Calculated properties

Task: estimate the GGA-PBE result for InAlGaN3 (Pmm2) (1:1 superlattice).
Answer: calculated Eg 1.02 eV

Task: estimate the GGA-PBEsol result for NbWGe2Si2 (Cmmm).
Answer: calculated Eg 0.00 eV

Experimentally, Cr (Im-3m) has a band gap of 0 eV (a metal, no gap).
Task: estimate the SCAN result for bcc Cr.
Answer: calculated Eg 0.00 eV

Task: estimate the rev-vdW-DF2 result for a 2D sheet of GeSe (bilayer, 0° twist, Ge atop Se).
Answer: calculated Eg 1.56 eV

Task: estimate the r2SCAN+D3(BJ) result for a sheet of Ga2SeS.
Answer: calculated Eg 2.70 eV

Q: What does GGA-PBEsol give for ZrC (P63/mmc)?
A: The calculated Eg is 0.00 eV.

Q: What does PW91 give for ordered Mg0.5Zn0.5S0.5Se0.25Te0.25 (P1) (2:2 superlattice)?
A: The calculated Eg is 1.43 eV.

Task: estimate the r²SCAN result for FeRuCo2Ni2 (Pm) (1:1 superlattice).
Answer: calculated Eg 0.00 eV

Q: What does LDA give for TiGe (F-43m)?
A: The calculated Eg is 0.20 eV.

Task: estimate the PBE+D3(BJ) result for a 2D sheet of ordered In0.5Ga0.5S0.5Se0.5 (180°-twisted bilayer, S-on-Ga stacking).
Answer: calculated Eg 1.25 eV

As measured, GaAs (F-43m) has a band gap of 1.35 eV (ZnS type, 298 K).
Q: What does r²SCAN give for zinc-blende GaAs (F-43m)?
A: The calculated Eg is 0.96 eV.

Task: estimate the GLLB-SC result for a 2D sheet of CdBr2 (two stacked monolayers, same orientation, bromine above deeper-lying bromine).
Answer: calculated Eg 5.21 eV

Task: estimate the HSE03 result for a 2D sheet of GeBiSbS4.
Answer: calculated Eg 0.35 eV

Q: What does PBE0@PBE give for a sheet of Ge2Sb2S5 (two layers, parallel, S over Sb)?
A: The calculated Eg is 1.37 eV.

Task: estimate the LDA result for a 2D sheet of PbSe (bilayer, 0° twist, Pb atop Se).
Answer: calculated Eg 0.50 eV

Q: What does HSE06 give for a sheet of WSeTe (two layers, turned 180°, Te over W)?
A: The calculated Eg is 1.24 eV.

Task: estimate the rev-vdW-DF2 result for a 2D sheet of TiSe2.
Answer: calculated Eg 0.00 eV

Task: estimate the GGA-PBEsol result for ordered NaAgTe0.5Se0.5 (P4mm) (1:1 superlattice) (remark: doubtful: the gap is so narrow that the bands may be crossed or inverted).
Answer: calculated Eg 0.07 eV

Measurements on GeO2 (P42/mnm) find an optical gap of 5.35 eV (rutile, direct-allowed transition).
Task: estimate the GGA-PBE result for rutile GeO2 (P42/mnm).
Answer: calculated Eg 1.24 eV

Q: What does GGA-PBEsol give for InGaSbBi (R3m) (4:4 superlattice)?
A: The calculated Eg is 0.00 eV.

Q: What does GLLB-SC give for Cd3STe2 (Imm2)?
A: The calculated Eg is 1.32 eV.

Experimentally, Cs2SnCl6 (Fm-3m) has an optical gap of 4.89 eV (powder, diffuse reflectance).
Task: estimate the r²SCAN result for vacancy-ordered double perovskite Cs2SnCl6 (Fm-3m).
Answer: calculated Eg 3.15 eV

Experimentally, AlN (F-43m) has a band gap of 5.4 eV (zincblende, 0 K).
Q: What does GGA-PBEsol give for AlN (F-43m)?
A: The calculated Eg is 3.18 eV.

Q: What does HSE06@PBE give for ordered Cd0.5Zn0.5Se0.5Te0.5 (P3m1)?
A: The calculated Eg is 1.57 eV.

Task: estimate the GGA-PBE result for RuCoZnSi (F-43m).
Answer: calculated Eg 0.00 eV

Q: What does PBEsol+D4 give for a 2D sheet of ordered In0.5Ga0.5Te (bilayer, 0° twist, Te at the hollow site)?
A: The calculated Eg is 0.82 eV.

When GaP0.5As0.5 (alloy, F-43m) is measured, the band gap is 2.0 eV (300 K).
Task: estimate the WC result for CuPt-ordered GaP0.5As0.5.
Answer: calculated Eg 0.91 eV

Task: estimate the HSE06@PBE result for ordered Ga0.5Al0.5As0.5P0.5 (P-4m2) (4:4 superlattice).
Answer: calculated Eg 1.90 eV

Q: What does B3LYP give for BaSrCa2N2Cl2 (R3m) (1 + 1 superlattice)?
A: The calculated Eg is 2.99 eV.

Task: estimate the LDA (VWN) result for a 2D sheet of GaTe (two monolayers stacked with a 180° twist, tellurium over hollow sites).
Answer: calculated Eg 0.77 eV

Task: estimate the HSE06 result for a 2D sheet of GeSb2Te4 (bilayer, 0° twist, Te atop Te) (remark: doubtful: the step to a band edge, which was taken from another method's bands, may not hold here).
Answer: calculated Eg 0.00 eV

Task: estimate the HSE06@PBE result for ordered Cs0.5Rb0.5O (Pmmn) (1:1 superlattice).
Answer: calculated Eg 3.51 eV